Simulation summary

- tetragonal Sr₂TiVO₆ (P4/mmm): revTPSS density of states within about 0.4 eV of the Fermi energy 0.219 states/eV per atom, near-EF spin polarization 81.27 %
- orthorhombic Sc₂Pt₃Si₂ (Pbam): DFT (PBEsol) density of states within about 0.4 eV of the Fermi energy 0.216 states/eV per atom
- cubic Ti (titanium) (Fm3̄m): DFT (PBEsol) density of states within about 0.4 eV of the Fermi energy 1.629 states/eV per atom, unscreened plasma energy averaged over polarisation directions 5.997 eV, product of resistivity and electron mean free path, averaged over directions 5.309 10⁻¹⁶ Ω m²; vs lab value: Ti (P63/mmc): plasma energy 2.52 eV (Drude fit by eye to infrared optical constants)
- LiC6 (P6/mmm): r2SCAN+D4 density of states within about 0.4 eV of the Fermi energy 0.156 states/eV per atom